Calculated properties

In3Ce [No. 221] | r2SCANh | formation energy per atom -0.65 eV per atom [expt.: formation enthalpy -47.88 kcal/mol (AuCu3 type, 298 K, DTA)]
Mo2FeRbO8 [No. 164] | PBE+D3 (remark: D3 may have made this false) | computed direct gap E_g^dir 1.18 eV
chalcopyrite MnGeAs2 | r2SCANh | computed bandgap energy 1.75 eV
MnPS3 [C2/m], on the r2SCAN+rVV10 structure | r2SCAN with its own U and V | local spin moment on Mn 4.53 μB [expt.: ordered moment 4.43 μB (for Mn, by neutron diffraction)]
Al2Mg3Si3O12 [No. 230] | PBE0 | computed bandgap energy 7.83 eV [expt.: band gap 8.7 eV (pyrope, 300 K, normal-incidence specular reflectance)]
scheelite WCaO4 | RPBE | V/N 14.2 Å^3/atom [expt.: volume 13.03 Å³/atom (diffraction)]
rock-salt RbI [No. 225], lattice parameters and atomic positions from r2SCAN+rVV10 | G₀W₀@r2SCAN | computed bandgap energy 6.51 eV [expt.: band gap 6.1 eV (rocksalt)]
L12 AlZr3 | r2SCAN+rVV10 | bulk modulus B_0 104 GPa
NbCuCs2Se4 [No. 70], lattice parameters and atomic positions from r2SCAN+rVV10 | r2SCAN+rVV10 with independent particles and HSE06's gap, where absorption reaches 1 per μm (remark: by direct transitions alone, 0.37 eV above the indirect gap) | computed optical gap 2.91 eV
CsCl-type TlCl | BEEF-vdW | formation energy per atom -1.15 eV per atom [expt.: formation enthalpy -204 kJ/mol (CsCl type)]
orthorhombic SiS2 | revPBE+D3 | formation energy per atom -0.66 eV per atom [expt.: formation enthalpy -0.88 eV/atom (298 K, thermochemical tables)]
L12 Pt3Lu [No. 221] | optB86b-vdW | V/N 16.7 Å^3/atom [expt.: volume 16.33 Å³/atom (diffraction)]
EuB6 [No. 221] | r2SCAN+D3 | C33 464 GPa | C44 74.3 GPa | C66 74.3 GPa [expt.: C44 60 GPa (single crystal, 200 K, ultrasonic)]
ScPd [Pm-3m] | MACE-MPA-0 (a learned potential that was trained on PBE), at its own relaxed structure and not DFT's | V/N 18.2 Å^3/atom [expt.: volume 17.69 Å³/atom (diffraction)]
marcasite FeTe2 | r2SCAN | computed direct gap E_g^dir 0.90 eV
alpha-Bi2Mg3 [No. 164] | PBE0 | bulk modulus B_0 41 GPa [expt.: bulk modulus 37 GPa (trigonal CaAl2Si2-type, 300 K, equation of state fit to powder XRD)]
antifluorite Mg2Ge | PBE | total (electronic + ionic) dielectric constant 24.9 [expt.: static permittivity 21.7]
monteponite (CdO) | r2SCANh (remark: without LO-TO splitting) | highest optical phonon frequency at Γ 267 cm^-1 [expt.: highest zone-centre phonon 262 cm⁻¹ (rocksalt, infrared measurements)]
wolframite-type WMgO4 | BLYP (remark: the highest polar mode's) | frequency of the q = 0 transverse optical mode 818 cm^-1
Ga3Fe [No. 136] | rVV10 | V/N 16.5 Å^3/atom [expt.: volume 16.07 Å³/atom (diffraction)]
AuSrSi3 [No. 107] | revPBE | a-axis lattice constant 4.480 Å | c lattice constant 10.017 Å [expt.: a = 4.409, c = 9.947 Å]
wulfenite (MoPbO4) [No. 88] | PBE0 | computed direct gap E_g^dir 4.83 eV
thiospinel V2CuS4 | r2SCAN+rVV10 | local spin moment on Cu 0.12 μB | local spin moment on V 1.46 μB
2H-ZnS, with r2SCAN cell and atomic positions | G₀W₀@PBE | computed bandgap energy 3.51 eV [expt.: band gap 3.87 eV]
parawollastonite-type CdSiO3 | r2SCAN | computed bandgap energy 3.30 eV [expt.: band gap 5.1 eV (powder, 10 K, synchrotron UV-VUV luminescence excitation edge)]
SiS2-type BeBr2 | HSE06 | a-axis lattice constant 6.450 Å | lattice parameter b 11.803 Å | c lattice constant 5.561 Å [expt.: a = 5.569, b = 10.405, c = 5.543 Å (diffraction, on the paper's own axes)]
alpha-Li3N | MS2 | a-axis lattice constant 3.583 Å | c lattice constant 3.829 Å [expt.: a = 3.648, c = 3.875 Å (α)]
BiPS4 [No. 73] | r2SCAN | formation energy per atom -0.37 eV per atom
AsI3 [No. 148] | HSE06 | computed bandgap energy 3.13 eV [expt.: band gap 2.08 eV (293 K, indirect, optical absorption)]
cubic perovskite MnTlCl3 | RPBE (remark: in its own antiferromagnetic order) | magnetization M 0.00 Bohr magnetons per atom
Ni2YB2C [No. 139] | PET-MAD, Reuss's bound at 300 K, on a structure that the potential relaxed and DFT didn't | bulk modulus B_0 172 GPa [expt.: bulk modulus 201.6 GPa (single crystal, 77 K, from ultrasonic single-crystal elastic constants)]
akimotoite (MgSiO3) [No. 148] | RPBE | C33 316 GPa | C44 83.6 GPa | C66 133 GPa [expt.: C33 382 GPa (ilmenite structure, 298 K), C44 106 GPa (ilmenite structure, 298 K), C66 152 GPa (ilmenite, single crystal)]